Calculated properties

* Ni5Te4 (I4/m, No. 87): r²SCAN average volume per atom 18.2 Å3/atom
* Zr3PN6 (Cmc21): r²SCAN average volume per atom 11.6 Å3/atom
* cobalt ultraphosphate (P21/c, No. 14): r²SCAN+U average volume per atom 13.2 Å3/atom; vs experiment: volume = 12.88 Å³/atom (diffraction)
* MnCs2I2Cl2 (C2/m, No. 12): r²SCAN+U+rVV10 average volume per atom 37.9 Å3/atom
* ZrTa4Mn5 (P4/mmm): r²SCAN average volume per atom 14.4 Å3/atom
* Ag10Pd2Sr (Fmmm, No. 69): r²SCAN average volume per atom 18.8 Å3/atom
* SnBeRbCl5 (C2/c, No. 15): r²SCAN+rVV10 average volume per atom 28.5 Å3/atom
* NbTlNa2S4 (Fmm2, No. 42): r²SCAN+rVV10 average volume per atom 24.4 Å3/atom